Simulation summary

SrHI₃O₉ (P2₁/c, No. 14); r2SCAN+rVV10; lattice constant a: 7.016 Å; lattice constant b: 15.834 Å; lattice constant c: 7.293 Å; cell angle β: 93.64 degrees
molybdenum sesquisulfide (P2₁/m, No. 11); B3LYP; lattice constant a: 6.220 Å; lattice constant b: 3.272 Å; lattice constant c: 8.798 Å; cell angle β: 103.03 degrees
claudetite (As2O3) (P21/c); HSE06; lattice constant a: 4.634 Å; lattice constant b: 14.199 Å; lattice constant c: 7.020 Å; cell angle β: 127.64 degrees; vs experimental value: a = 4.546, b = 13.001 Å (X-ray diffraction, on the paper's own axes)
La₄FeSb₂S₁₀ (Pbcm, No. 57); r2SCAN+rVV10; lattice constant a: 15.037 Å; lattice constant b: 7.627 Å; lattice constant c: 13.276 Å; vs experimental value: a = 15.066, b = 7.59, c = 13.341 Å (293 K, diffraction, on the paper's own axes)
perovskite sodium manganese trifluoride; r2SCAN0; lattice constant a: 5.712 Å; lattice constant b: 7.914 Å; lattice constant c: 5.468 Å; vs experimental value: a = 5.747, b = 8.004, c = 5.548 Å (diffraction, on the paper's own axes)
V5Si3 (I4/mcm); HSE06; lattice constant a: 9.302 Å; lattice constant c: 4.670 Å; vs experimental value: a = 9.428, c = 4.756 Å (tetragonal, W5Si3 type, high-temperature phase)
beta-sodium ferrite; HSE06+D3; lattice constant a: 5.639 Å; lattice constant b: 7.043 Å; lattice constant c: 5.330 Å; vs experimental value: a = 5.672, b = 7.136, c = 5.377 Å (diffraction, on the paper's own axes)
alpha-SrSiO3 (C2/c); HSE06; lattice constant a: 12.371 Å; lattice constant b: 7.168 Å; lattice constant c: 10.898 Å; cell angle β: 111.63 degrees; vs experimental value: a = 12.305, b = 7.129, c = 10.861 Å (single crystal, single-crystal diffraction, on the paper's own axes)
hexagonal Laves phase LaOs₂; revPBE; lattice constant a: 5.399 Å; lattice constant c: 9.321 Å; vs experimental value: a = 5.419, c = 9.083 Å (MgZn2 type (C14))
cubic perovskite STO; BEEF-vdW; lattice constant a: 3.949 Å; vs experimental value: a = 3.905 Å
CsSc(SeO₃)₂ (Pnma, No. 62); PBE; lattice constant a: 18.101 Å; lattice constant b: 5.680 Å; lattice constant c: 7.193 Å; vs experimental value: a = 17.48, b = 5.604, c = 6.992 Å (298 K, diffraction, on the paper's own axes)
tetragonal barium tungstate; rev-vdW-DF2; lattice constant a: 5.635 Å; lattice constant c: 12.690 Å; vs experimental value: a = 5.64, c = 12.689 Å (tetragonal)
khatyrkite (copper dialuminide); PBEsol; lattice constant a: 5.995 Å; lattice constant c: 4.826 Å; vs experimental value: a = 6.07, c = 4.87 Å (θ (tetragonal), precipitate in Al alloy matrix)
LiEuPSe₄ (Ama2, No. 40); HSEsol; lattice constant a: 9.712 Å; lattice constant b: 9.835 Å; lattice constant c: 7.387 Å; vs experimental value: a = 10.559, b = 10.415, c = 6.492 Å (crystal structure refinement, on the paper's own axes)
full-Heusler Ni2HfSn (Fm-3m); rVV10; lattice constant a: 6.315 Å; vs experimental value: a = 6.237 Å (AlCu2Mn type, powder)
clathrate-I Ba₄Au₃Ge₂₀; vdW-DF3-opt2; lattice constant a: 10.881 Å; vs experimental value: a = 10.797 Å (clathrate type I, 298 K)
alpha-aluminum oxide; AM05; lattice constant a: 4.776 Å; lattice constant c: 13.027 Å; vs experimental value: a = 4.759, c = 12.91 Å
Ba₂CuTeO₆ (C2/m, No. 12); B3LYP (remark: it relaxed far from the starting structure); lattice constant a: 10.808 Å; lattice constant b: 5.726 Å; lattice constant c: 10.201 Å; cell angle β: 105.84 degrees
mercury indium selenide (I4̄, No. 82); BLYP; lattice constant a: 6.198 Å; lattice constant c: 12.109 Å; vs experimental value: a = 5.764, c = 11.8 Å (defect chalcopyrite, 298 K)
osmium digermanide (C2/m, No. 12); BLYP; lattice constant a: 9.224 Å; lattice constant b: 3.232 Å; lattice constant c: 7.899 Å; cell angle β: 119.28 degrees
half-Heusler LuPtBi; revPBE+D3; lattice constant a: 6.566 Å; vs experimental value: a = 6.578 Å (single crystal, X-ray diffraction)
sodalite-type Ca₄Al₆WO₁₆ (I4̄3m, No. 217); PBE; lattice constant a: 9.451 Å; vs experimental value: a = 9.29 Å (diffraction)
geikielite (magnesium titanate) (R3̄, No. 148); LAK; lattice constant a: 5.074 Å; lattice constant c: 13.923 Å; vs experimental value: a = 5.054, c = 13.898 Å (geikielite, ilmenite type, 299 K, X-ray diffraction)
Ba₂In₂Se₅ (Pbca, No. 61); revTPSS; lattice constant a: 12.310 Å; lattice constant b: 13.711 Å; lattice constant c: 13.209 Å; vs experimental value: a = 12.225, b = 13.657, c = 13.182 Å (diffraction, on the paper's own axes)
chalcopyrite AgGaSe2 (I-42d); rev-vdW-DF2; lattice constant a: 6.003 Å; lattice constant c: 11.179 Å; vs experimental value: a = 5.98 Å (chalcopyrite, 300 K)
MgIn2S4 (Imma); vdW-DF-cx; lattice constant a: 7.651 Å; lattice constant b: 7.567 Å; lattice constant c: 10.709 Å
indium hydroxide (R3̄, No. 148); r2SCAN+rVV10; lattice constant a: 11.274 Å; lattice constant c: 6.827 Å
Ni2HfGa (Fm-3m); PBE+D3; lattice constant a: 6.023 Å; vs experimental value: a = 6.045 Å (diffraction)
L12 ThRh₃; PBE0; lattice constant a: 4.088 Å; vs experimental value: a = 4.139 Å (diffraction)
triiron phosphide (I4̄, No. 82); B3LYP; lattice constant a: 9.319 Å; lattice constant c: 4.729 Å; vs experimental value: a = 9.102, c = 4.459 Å (295 K, powder X-ray diffraction)
Dy₃Ga₅O₁₂ garnet; PBE0; lattice constant a: 12.271 Å; vs experimental value: a = 12.306 Å (300 K, diffraction)
HfAu₂ (I4/mmm, No. 139); MS2; lattice constant a: 3.515 Å; lattice constant c: 8.653 Å; vs experimental value: a = 3.527, c = 8.663 Å (MoSi2 type)